Cs2PdSe4 (Ibam) by r²SCAN+rVV10 -> density 4.77 g/cm³, cohesive energy 3.20 eV/atom
Ru8B7P (Pmm2) by r²SCAN -> net magnetic moment 0.00 μB per atom
FePdOCl3 (C2/m) by r²SCAN+U+rVV10 -> largest atomic moment 3.76 μB, magnetisation 0.00 T, lead of parallel spins over the best other order -146 meV per magnetic atom
thallium oxychloride (R-3m) by rev-vdW-DF2 -> formation energy -0.77 eV per atom
Sc2Ni2In (Cmmm) by r²SCAN -> net magnetic moment 0.00 μB per atom
FeSi-type PdGa by PBE -> calculated band gap 0.00 eV
Tl2BiSbO4 (C2) by r²SCAN+rVV10 -> formation energy -1.15 eV per atom
ordered K0.5Na0.5MnO2 (Pmn2_1) by r²SCAN+U+rVV10 -> energy above competing phases 10 meV/atom
BaLu2O4 (Fd-3m) by HSE06 -> calculated band gap 4.44 eV
ClF2 (P-1) by r²SCAN+rVV10 -> volume 16.4 Å³ per atom
Ba4Sr2Ta2O11 (Cm) by r²SCAN -> density 6.40 g/cm³, cohesive energy 6.27 eV/atom
Sc2CoGe2 (C2/m) by r²SCAN -> net magnetic moment 0.00 μB per atom
InSnTe (R-3m) by r²SCAN -> density 5.39 g/cm³, energy above competing phases 14 meV/atom, cohesive energy 2.93 eV/atom
AgMg2F7 (P-1) by r²SCAN -> net magnetic moment 0.00 μB per atom
AgTaCl7 (P-1) by r²SCAN+rVV10 -> largest atomic moment 0.38 μB, magnetisation 0.00 T, lead of parallel spins over the best other order -2 meV per magnetic atom
KIn(SO4)2 (R-3) by r²SCAN -> density 3.51 g/cm³, energy above competing phases -35 meV/atom, cohesive energy 4.42 eV/atom
Y3Rh2As2 (R-3m) by PBE -> formation energy -1.06 eV per atom
CoO2 (I-42d) by r²SCAN+U+rVV10 -> calculated least direct gap 1.57 eV
Zn3As2 (Aea2) by HSE06 -> calculated least direct gap 0.52 eV, density 5.55 g/cm³, energy above competing phases 37 meV/atom [observed: Zn3As2 (I41/acd): band gap = 1.0 eV; Zn3As2 (tetragonal): density = 5.528 g/cm³]
KV2HO2 (P-3m1) by r²SCAN -> volume 9.9 Å³ per atom
MgFeO2 (I4_1/amd) by r²SCAN+U -> density 4.72 g/cm³, energy above competing phases 18 meV/atom
Cd3In2S6 (R3) by HSEsol -> net magnetic moment 0.00 μB per atom
FeZn (P4/mmm) by r²SCAN -> density 8.05 g/cm³, energy above competing phases 10 meV/atom, cohesive energy 3.08 eV/atom, states at Fermi level 0.40 per eV per atom
O'3-NaNiO2 (C2/m) by HSE06 -> volume 9.8 Å³ per atom [observed: volume = 9.98 Å³/atom (diffraction)]